DFT results

crystal & space group & case & method & remark & result & observed \\
\hline
Li4SrSb2 & R-3m & - & r²SCANh & - & computed band gap 1.40 eV & - \\
Pd$_2$PtSi$_4$ & R-3m & pressure: 3 GPa & MACE-MPA-0 (machine-learned potential) & - & lowest optical phonon at the zone centre (negative if imaginary) 37.17 cm⁻¹ & - \\
InSbSe$_3$ & Cmc2$_1$ & +3% axial strain in the [100] direction & rVV10 & without LO-TO splitting & highest zone-center phonon frequency 199 cm-1 & - \\
La$_2$NbO$_8$Ta & Cm & - & DFT-r2SCAN & doubtful & hole mass (harmonic mean over directions) 2.631 m_e & - \\
MgO$_8$Y$_4$Zn & F-43m & - & optPBE-vdW & - & mean electron effective mass 0.42 m_e & - \\
SbTiZn$_2$ & P4/mmm & - & HISS & - & bulk modulus 96 GPa & - \\
Mg$_3$STe$_2$ & Cc & -0.75% (001) biaxial strain & DFT-PBEsol & - & energy relative to the unstrained cell 0.755 meV/atom; mean in-plane stress, positive in tension -0.554 GPa & - \\
HfInZr & P4/nmm & - & DFT-r2SCAN & - & density 9.206 g/cm³; mean distance to the nearest neighbour 2.993 Å; lattice constant a 4.210 Å; lattice constant c 7.826 Å; mean distance from the In site to its 9 nearest neighbours 3.029 Å & - \\
calcium fluoride (CaF$_2$) & Fm-3m & - & DFT-PBEsol & - & volume 13.3 Å³/atom & volume 13.59 Å³/atom (298 K, diffraction) \\
In$_3$LaNi & I-4m2 & - & AM05 & - & computed band gap 0.00 eV & - \\
BaMnSn & P4/nmm & - & optPBE-vdW & - & computed band gap 0.00 eV & - \\
TaRuNiAl & F-43m & - & DFT (LDA) & - & volume 13.6 Å³/atom & - \\
CrO$_6$Sr$_2$W double perovskite & I4/m & - & DFT-HSE06 & - & density of states within about 0.2 eV of the Fermi level 0.100 states/eV per atom; spin polarisation near the Fermi level -100 %; largest spin moment on one atom 2.477 μB & - \\
Br$_2$Cl$_2$Cs$_2$I$_2$S & Fmmm & - & HISS+SOC & doubtful: it includes the strain energy of another functional's geometry & energy of mixing from Cs2SCl4Br2 and Cs2SI4Br2 in the I4/mmm structure -65.53 meV/atom & - \\
Au$_2$Ga$_2$Se$_3$Te & C2 & - & DFT-HSE06 & - & computed band gap 0.97 eV & - \\
SnGeC6 & P3m1 & - & DFT-r2SCAN & without LO-TO splitting & highest zone-center phonon frequency 1133 cm-1 & - \\
Zr3Co4Ge4 & Immm & -0.8% biaxial strain in the (001) plane & DFT-PBEsol & - & density of states within about 0.4 eV of the Fermi level 0.723 states/eV per atom; energy relative to the unstrained cell 2.048 meV/atom; mean in-plane stress, positive in tension -2.955 GPa & - \\
Ti3Rh2Ag & P4/mmm & - & MACE-MPA-0 (machine-learned potential) & without LO-TO splitting & highest zone-center phonon frequency 258 cm-1 & - \\
Ir$_2$MoTi$_3$ & Cmmm & - & r²SCAN+rVV10+SOC & - & computed band gap 0.00 eV & - \\
AgCaClTe & R-3m & - & r²SCAN+D3(BJ) & - & mean electron effective mass 0.30 m_e & - \\
AlCsSSe & Ama2 & -0.5% axial strain in the [001] direction & DFT-PBEsol & without LO-TO splitting & highest zone-center phonon frequency 493 cm-1 & - \\
BiS$_2$Ti & P-6m2 & +1.8% shear, axes [11-20] and [0001] & SCAN & doubtful & mean Fermi velocity 7.288 10⁵ m/s & - \\
LiSe$_2$Zr & P-3m1 & +1.5% axial strain in the [0001] direction & HSEsol & - & computed band gap 0.00 eV & - \\
GaLiSSe & I2$_1$2$_1$2$_1$ & - & SevenNet-l3i5+D3(BJ) (machine-learned potential) & - & volume 21.0 Å³/atom & - \\